| Crystal | Symmetry | Case | Method | Remark | Result | expt. |
|---|---|---|---|---|---|---|
| CdP$_4$ | P2$_1$/c, #14 | [001] axis strained uniaxially by +2.25% | SevenNet-0 (machine-learned potential) | - | average volume per atom 21.0 A^3/atom | unstrained CdP4 (P21/c): volume 20.67 Å³/atom (diffraction) |
| In$_2$Hf$_4$BO | P$\bar{3}$m1, #164 | - | PBEsol | - | formation energy from the elements -0.87 eV/atom | - |
| CrWTaC | P$\bar{3}$m1, #164 | +2.4% axial strain along [0001] at fixed cross-section | LDA | - | calculated bandgap 0.00 eV | - |
| ThPd4Al8 | I4/mmm | - | PBEsol | - | frequency of the lowest Γ-point optical mode (negative values denote imaginary frequencies) 48.74 cm-1 | - |
| AlSc$_2$GaN$_4$ | P2/m, #10 | - | PBE | - | average volume per atom 10.3 A^3/atom | - |
| orthorhombic perovskite CrLaO3 | - | without spin polarization | HSE06 | - | calculated bandgap 0.00 eV | CrLaO3 (orthorhombic, Pnma): optical gap 3.4 eV (optical measurement) |
| spinel Rh$_2$CoO$_4$ | - | -2% (001) biaxial strain | r²SCAN | - | CBM effective mass 0.52 m₀ | - |
| Rb2RuHgF6 | Fm-3m | - | vdW-DF-cx | - | net magnetization 0.20 Bohr magnetons per atom | - |
| NbSe2 | - | sheet, -1.2% biaxial strain in its plane | SevenNet-0 (machine-learned potential) | without LO-TO splitting | maximum zone-center phonon frequency (no LO-TO splitting) 274 cm-1 | - |
| InBi$_2$SbTe$_6$ | - | sheet | r²SCAN | doubtful | E$_{vac}$ − E$_{VBM}$ 5.30 eV | - |
| NbAlC$_2$ | P$\bar{6}$m2, #187 | - | PBEsol | - | average volume per atom 12.2 A^3/atom | - |
| Cu$_2$SSe | R3m, #160 | - | PBE | - | average volume per atom 19.5 A^3/atom | - |
| Al$_2$AsSb | P$\bar{4}$m2, #115 | [110] axis strained uniaxially by +2% | PBE | - | average volume per atom 27.1 A^3/atom | - |
| Hg2SSe | P3m1 | - | PET-MAD-S 1.6 (machine-learned potential) | without LO-TO splitting | maximum zone-center phonon frequency (no LO-TO splitting) 261 cm-1 | - |
| BaSr2Zr3O9 | P4/mmm | - | r²SCAN | - | formation energy from the elements -3.62 eV/atom | - |
| Cu$_3$AuO$_8$ | Amm2, #38 | at p = 4 GPa | PBE+D3(BJ) | - | a 8.810 angstrom; unit-cell edge length b 2.906 angstrom; length of lattice vector c 9.586 angstrom; calculated density 6.977 g/cm³; avg. NN distance r$_{NN}$ 1.918 angstrom; smallest first-neighbour distance of oxygen 1.882 angstrom | - |
| LuF$_3$ | P$\bar{3}$m1, #164 | [1$\bar{1}$00]–[11$\bar{2}$0] shear strain: +1.5% | PBEsol | without LO-TO splitting | maximum zone-center phonon frequency (no LO-TO splitting) 450 cm-1 | unstrained LuF3 (Pnma): highest zone-centre phonon 528 cm⁻¹ (295 K, polarized Raman) |
| MoNbN$_2$ | P$\bar{3}$m1, #164 | - | PBE | - | a 2.898 angstrom; length of lattice vector c 5.761 angstrom; calculated density 8.597 g/cm³; avg. NN distance r$_{NN}$ 2.198 angstrom; smallest first-neighbour distance of molybdenum 2.189 angstrom; distance from Mo to its farthest first-shell neighbor 2.189 angstrom | - |
| BiSbSe$_3$ | - | sheet, uniaxial ε = +1% along the shortest lattice translation | r²SCAN+D3(BJ) | doubtful | E$_{vac}$ − E$_{VBM}$ 5.92 eV | - |
| Ta$_2$NbCN$_2$ | P$\bar{6}$m2, #187 | - | PBEsol | - | formation energy from the elements -1.03 eV/atom | - |
| WNbO4 | Cmmm | - | LAK | - | calculated bandgap 0.00 eV | - |
| ScAlSi2O7 | C2 | - | PBE | - | calculated lowest direct bandgap 4.706 eV | - |
| Zn$_2$BeO$_3$ | Imm2, #44 | - | PBE | - | formation energy from the elements -1.81 eV/atom | - |
| Cu$_2$AgPt | P2, #3 | - | PW91 | doubtful: it includes the strain energy of another functional's geometry | formation energy from the elements 0.01 eV/atom | - |